Computed values

tetragonal Co₂ZrAs₂ (I4/mmm), on the lattice of ZrCo2P2 | MACE-MPA-0 (machine-learned potential) (remark: without LO-TO splitting) | highest optical phonon frequency at Γ: 393 cm⁻¹
L10 PtV, +2% biaxial strain in the (001) plane, other dimensions held | r2SCAN (remark: without LO-TO splitting) | highest optical phonon frequency at Γ: 210 cm⁻¹
CuAl (Pmmm), on the lattice of PtAl | HSE06 (remark: without LO-TO splitting) | highest optical phonon frequency at Γ: 200 cm⁻¹
MgCdSSe (P3m1), -1% biaxial strain in the (0001) plane | r2SCAN (remark: without LO-TO splitting) | highest optical phonon frequency at Γ: 317 cm⁻¹
tetragonal Cd₄Ca₄SiGe₃ (I4mm) | SevenNet-0 (machine-learned potential) (remark: without LO-TO splitting) | highest optical phonon frequency at Γ: 210 cm⁻¹
rhombohedral Ta₂CSn (R3̄m) | HSE06 (remark: without LO-TO splitting) | highest optical phonon frequency at Γ: 701 cm⁻¹
A15 W, +1.5% biaxial strain in the (001) plane | GFN1-xTB (tight binding) (remark: without LO-TO splitting) | highest optical phonon frequency at Γ: 384 cm⁻¹
monoclinic HgAg₂GeS₃Te (Cm), +3% biaxial strain in the (001) plane | PBEsol (remark: without LO-TO splitting) | highest optical phonon frequency at Γ: 345 cm⁻¹
monoclinic ZnTlNaS₂ (C2/m) | PET-OMAD-S+D3(BJ) (machine-learned potential) (remark: without LO-TO splitting) | highest optical phonon frequency at Γ: 289 cm⁻¹
rhombohedral ReB₃ (R3̄m) | MACE-MPA-0 (machine-learned potential) (remark: without LO-TO splitting) | highest optical phonon frequency at Γ: 801 cm⁻¹
MgSiN2 (R3m) | PBEsol (remark: without LO-TO splitting) | highest optical phonon frequency at Γ: 1045 cm⁻¹ [experimental value: MgSiN2 (wurtzite-derived orthorhombic, Pna21): highest zone-centre phonon 1026 cm⁻¹ (powder, Raman)]
tetragonal TaGeP (P4/nmm) | r2SCAN (remark: without LO-TO splitting) | highest optical phonon frequency at Γ: 360 cm⁻¹
tetragonal GaCuMg₆ (I4/mmm) | PBEsol (remark: without LO-TO splitting) | highest optical phonon frequency at Γ: 259 cm⁻¹
trigonal HgPb₅Se₃Te₃ (P3m1) | PBEsol0 (remark: without LO-TO splitting) | highest optical phonon frequency at Γ: 146 cm⁻¹
tetragonal PdAu (I4₁/amd), on the lattice of AuCu | r2SCAN (remark: without LO-TO splitting) | highest optical phonon frequency at Γ: 224 cm⁻¹
trigonal AlGeTe₃ (P3̄1m) | rVV10 (remark: without LO-TO splitting) | highest optical phonon frequency at Γ: 266 cm⁻¹